Computed values

[PET-OMat-S (machine-learned potential)] Ag3PS3 (R3c, rhombohedral) (remark: without LO-TO splitting): highest-frequency Γ mode without LO–TO splitting = 416 cm⁻¹
[r2SCAN meta-GGA] potassium lutetium sulfide KLuS2 (R-3m, rhombohedral), P = 2 GPa: lowest zone-center optical phonon frequency (negative if imaginary) = 117.4 cm⁻¹
[MACE-MPA-0 (machine-learned potential)] lead bismuth niobium oxide Pb2BiNbO6 (P4/mmm, tetragonal) (remark: without LO-TO splitting): highest-frequency Γ mode without LO–TO splitting = 690 cm⁻¹
[MACE-MPA-0 (machine-learned potential)] intermetallic Li3Ga (Fm-3m, cubic): longitudinal wave velocity of the polycrystalline aggregate = 4.243 km/s, polycrystalline transverse sound velocity = 2.497 km/s, θD from elastic constants = 325.2 K
[DFT (PBE)] cuprite Cu2O, -0.75% [001] uniaxial strain: crystal density = 5.892 g cm⁻³, mean nearest-neighbour distance = 1.871 Å, distance from oxygen to the closest atom in its first coordination shell = 1.871 Å, maximum first-shell bond length around oxygen = 1.871 Å, mean transverse normal strain = 0.348 %; vs observed: unstrained Cu2O (cubic, Pn-3m): density = 6 g/cm³ (298 K)
[MACE-MPA-0 (machine-learned potential)] Sn6CO (P312) (remark: doubtful: it relaxed to a cell whose proportions differ from the given one's by over 8%): formation energy per atom = 0.22 eV/atom
[PET-MAD-S 1.6 (machine-learned potential)] copper beryllium nitride CuBeN (P21/c, monoclinic): Hill-averaged shear modulus GH = 47.91 GPa, polycrystalline Young's modulus (Hill) = 129.4 GPa, Poisson's ratio (Voigt–Reuss–Hill average) = 0.351, longitudinal wave velocity of the polycrystalline aggregate = 6.581 km/s, polycrystalline transverse sound velocity = 3.154 km/s, θD from elastic constants = 490.9 K
[revPBE] ruthenium niobium tungsten carbide RuNb2WC4 (Pmm2, orthorhombic): computed electronic band gap = 0.00 eV
[r2SCAN meta-GGA] In2GeSiO7 (Cm, monoclinic) (remark: doubtful): harmonic average of the effective mass of holes over crystal directions = 2.140 m_e
[PBE+D3(BJ)] MoPtS4 (P-3m1), -2% uniaxial strain along [0001]: cell parameter a = 3.245 Å, unit-cell parameter c = 22.67 Å, crystal density = 6.736 g cm⁻³, mean nearest-neighbour distance = 2.419 Å, distance from platinum to the closest atom in its first coordination shell = 2.407 Å, maximum first-shell bond length around platinum = 2.442 Å
[EAM (force field)] intermetallic Fe2Co3Pt3 (P-4m2, tetragonal): K0 = 203 GPa
[PET-OMat-S (machine-learned potential)] thallium tantalum sulfide TlTaS3 (Pnma, orthorhombic), +1.5% [100] uniaxial strain: volume = 24.8 Å3/atom; vs observed: unstrained TlTaS3 (Pnma): volume = 22.97 Å³/atom (diffraction)
[DFT (PBEsol)] scandium aluminum nitride ScAlN2 (P3m1, trigonal), P = 20 GPa: computed electronic band gap = 1.52 eV
[DFT (PBE)] ScGa2BP4 (Pm), at 8 GPa: computed Eg^dir = 0.700 eV
[r²SCAN+D3(BJ)] magnesium tin oxide MgSnO2 (P4mm, tetragonal), P = 6 GPa: computed electronic band gap = 0.91 eV
[GFN1-xTB (tight binding)] indium gallium nitride InGa2N3 (Cmc21, orthorhombic), -1% [100] uniaxial strain: E_strain = 0.546 meV atom⁻¹, axial stress under uniaxial loading (tensile positive) = -1.240 GPa
[DFT (PBE)] MoSeTe (P-6m2): electron band mass = 0.72 m_e
[GFN1-xTB (tight binding)] Rh (Fm-3m): volume = 14.2 Å3/atom; vs observed: volume = 13.75 Å³/atom (diffraction)
[MS2] cubic GeS (Fm-3m, cubic): volume = 19.5 Å3/atom; vs observed: GeS (Pnma): volume = 20.48 Å³/atom (diffraction)
[MACE-MPA-0 (machine-learned potential)] Cd5Zn2SSe6 (R3m, rhombohedral), +4.5% biaxial strain parallel to (10-10): volume = 29.0 Å3/atom
[DFT-LDA] intermetallic Fe3Zn (Pm-3m, cubic): elastic modulus C12 = 186.3 GPa, elastic modulus C44 = 140.0 GPa, largest atomic spin magnetic moment = 1.906 μ_B, Poisson's ratio (Voigt–Reuss–Hill average) = 0.340
[PBE+D4] Na4SrSe2F2 (P4/mmm, tetragonal) (remark: doubtful): harmonic average of the effective mass of holes over crystal directions = 1.370 m_e
[DFT (PBEsol)] intermetallic Mn2Cu3 (I4/mmm, tetragonal), -1% [100] uniaxial strain: unit-cell parameter c = 13.65 Å, crystal density = 8.130 g cm⁻³, mean nearest-neighbour distance = 2.511 Å, distance from manganese to the closest atom in its first coordination shell = 2.516 Å, maximum first-shell bond length around manganese = 3.030 Å, mean transverse normal strain = 0.491 %
[DFT (PBE)] tantalum vanadium niobium oxide TaVNb2O10 (P1, triclinic), -3% biaxial strain parallel to (010): volume = 13.4 Å3/atom